{"formula": "R8 Ge", "case": "(101̄0)-oriented surface, 9.3 Å layer with hydrogen surface passivation", "xc": "PET-OMat-S (machine-learned potential)", "surface energy relative to the bulk and H2 molecules [J/m²]": 0.299}
{"formula": "YScAl₂O₆", "sg": "R3", "xc": "r2SCAN+rVV10", "shear modulus (Hill average) [GPa]": 95.36, "Young's modulus (Hill average) [GPa]": 246.1, "elastic constant C11 [GPa]": 363.5, "elastic constant C12 [GPa]": 159.9, "elastic constant C13 [GPa]": 118.4, "elastic constant C33 [GPa]": 270.8}
{"formula": "fcc Ag", "case": "(110)-oriented surface, film thickness 8.8 Å", "xc": "SCC-DFTB (tight binding)", "density of states within about 0.2 eV of the Fermi level [states/eV per atom]": 0.352}
{"formula": "CdHgSSe", "sg": "P3m1", "case": "(112̄0)-oriented surface, film thickness 4.2 Å", "xc": "DFT-LDA", "mean distance to the nearest neighbour [Å]": 2.453, "distance between the film's outermost nuclei [Å]": 2.716, "shortest distance between two atoms [Å]": 2.417}
{"formula": "HfCoGa", "sg": "P6̄2m", "case": "(101̄0)-oriented surface, film thickness 6.0 Å", "xc": "PET-OMat-S (machine-learned potential)", "surface energy [J/m²]": 2.00}
{"formula": "WMoS₄", "sg": "Cm", "case": "two-dimensional crystal, 1-layer slab", "xc": "PBE+D3(BJ)", "ionization potential [eV]": 5.81}
{"formula": "GaS", "sg": "R-3m", "case": "sheet, 2 layers", "xc": "DFT-LDA", "electron affinity [eV]": 4.02}
{"formula": "B3 AgCl", "observed": "AgCl (Fm-3m): volume = 21.33 Å³/atom (diffraction)", "xc": "GGA-PBE", "volume [Å³ per atom]": 27.7}
{"formula": "Ba4BiAs", "sg": "Cmcm", "xc": "GGA-PBE", "volume [Å³ per atom]": 42.2}
{"formula": "Ga2AlPAs2", "sg": "Cm", "xc": "SevenNet-l3i5 (machine-learned potential)", "bulk modulus [GPa]": 67}
{"formula": "Ni3Fe", "case": "(111) film, about 8 Å thick", "xc": "GGA-PBE", "net magnetic moment [μB per atom]": 1.21}
{"formula": "Sn₂CuO₃", "sg": "P4/nmm", "case": "two-dimensional crystal, 1-layer slab", "xc": "DFT-LDA", "cleavage energy [J/m²]": 0.51}
{"formula": "HfTaNbC₃", "sg": "Imm2", "xc": "r2SCAN+SOC", "density of states within about 0.2 eV of the Fermi level [states/eV per atom]": 0.280}
{"formula": "polar orthorhombic ZrO₂", "case": "(100)-oriented surface, film thickness 5.3 Å", "xc": "HSE06@PBE", "ionization potential [eV]": 8.55}
{"formula": "WMo₂C₃", "sg": "P6̄m2", "case": "neutral Nᵢ defect, pure-element reservoirs, 24-atom supercell", "xc": "PET-OMat-S (machine-learned potential)", "formation energy [eV]": 3.67}
{"formula": "Cd₂ZnSSe₂", "sg": "I4̄m2", "case": "(100)-oriented surface, film thickness 6.3 Å", "xc": "r2SCAN+D3(BJ)", "surface energy [J/m²]": 0.57}
{"formula": "TiZrSnSiO₈", "sg": "P1̄", "xc": "HSE", "theoretical band gap [eV]": 3.27}
{"formula": "rock-salt TaC", "case": "(110)-oriented surface, film thickness 7.9 Å", "xc": "DFT-LDA", "density of states within about 0.2 eV of the Fermi level [states/eV per atom]": 0.490}
{"formula": "InAuNiSn", "sg": "P3m1", "xc": "GGA-PBE", "formation energy [eV per atom]": -0.21}
{"formula": "AlTaCSi", "sg": "R3m", "case": "(11-20) surface, 7.6 Å film", "xc": "revPBE", "density of states within about 0.2 eV of the Fermi level [states/eV per atom]": 0.209}
{"formula": "PtSeTe", "sg": "Cm", "case": "(010)-oriented surface, film thickness 5.9 Å", "xc": "GGA-PBEsol", "mean distance to the nearest neighbour [Å]": 2.509, "distance between the film's outermost nuclei [Å]": 3.937, "shortest distance between two atoms [Å]": 2.407}
{"formula": "MgZnO₂", "sg": "Cm", "case": "neutral V_Mg defect, -2% biaxial strain in the (101̄0) plane, 32-atom supercell", "xc": "GGA-PBE", "mean outward shift of the defect site's first shell of neighbours [Å]": 0.216, "largest shift of a host atom [Å]": 0.262}
{"formula": "Na₂CO₃", "sg": "C2/m", "case": "B_C defect, 12.5% B doping", "xc": "GGA-PBEsol", "net spin moment of the cell [μB]": 0.996, "largest spin moment on one atom [μB]": 0.242}
{"formula": "C15 CaPt₂", "sg": "Fd3̄m", "case": "neutral V_Pt defect, 24-atom supercell", "xc": "GGA-PBE", "mean outward shift of the defect site's first shell of neighbours [Å]": -0.003, "largest shift of a host atom [Å]": 0.040}
{"formula": "In2Ga2AlAs5", "sg": "Cm", "xc": "PBEsol+D3(BJ)", "remark": "doubtful: the gap is so narrow that the bands may be inverted", "mean electron effective mass [electron masses]": 0.02}
{"formula": "Sn3Ge3N8", "sg": "R3", "case": "neutral O interstitial, 28-atom cell", "xc": "HSE06+D3(BJ)", "theoretical widest gap near the Fermi level [eV]": 2.141, "theoretical gap between filled and empty levels [eV]": 2.141}
{"formula": "L12 VIr₃", "case": "neutral Oᵢ defect, 32-atom supercell", "xc": "r²SCAN", "largest shift of a host atom [Å]": 0.193}
{"formula": "BaPbSn₂O₆", "sg": "I4̄2m", "xc": "GGA-PBE", "volume [Å³ per atom]": 14.2}
{"formula": "TaCu", "sg": "R3̄m", "case": "(101̄0)-oriented surface, film thickness 5.7 Å", "xc": "PET-OMAD-S (machine-learned potential)", "surface energy [J/m²]": 2.02}
{"formula": "ZrMoTeO8", "sg": "P3m1", "xc": "PBE+D3(BJ)", "volume [Å³ per atom]": 16.8}
{"formula": "PtPdCo₂Si₂Ge₂", "sg": "Pm", "xc": "LAK", "theoretical band gap [eV]": 0.00}
{"formula": "B31 MnP", "case": "(001)-oriented surface, film thickness 8.8 Å", "xc": "GGA-PBE", "mean distance to the nearest neighbour [Å]": 2.281, "distance between the film's outermost nuclei [Å]": 8.030, "shortest distance between two atoms [Å]": 2.245}